## Ba2LaO6Ta (C2/m)
SevenNet-l3i5 (machine-learned potential) results
cell volume per atom: 17 Å³/atom

## H6MgSr2 (P-3m1)
PET-OMAD-S (machine-learned potential) results
cell volume per atom: 12 Å³/atom

## hcp Cu (P63/mmc)
EAM (force field) results
cell volume per atom: 12 Å³/atom
experiment: Cu (Fm-3m): volume 11.81 Å³/atom (diffraction)

## KNa3 (Fm-3m)
GGA-PBE results
cell volume per atom: 43 Å³/atom

## Ge5Pb2Si3 (I-4m2)
GGA-PBEsol results
cell volume per atom: 25 Å³/atom

## C2Ge3Si11 (Cm)
GGA-PBE results
cell volume per atom: 18 Å³/atom

## Mo2TaW (Cmm2)
SevenNet-0 (machine-learned potential) results
cell volume per atom: 17 Å³/atom

## Bi2FeMnO6 (R3)
PET-OMat-S (machine-learned potential) results
cell volume per atom: 13 Å³/atom